First-principles data

Crystal	Symmetry	Theory	Volume [Å³/atom]	measured
YCI	C2/m	r2SCAN+D4	24.9	volume = 24.03 Å³/atom (diffraction)
In$_2$Te$_3$	Cm	r2SCAN+rVV10	32.7	In2Te3 (F-43m): volume = 35.18 Å³/atom (diffraction)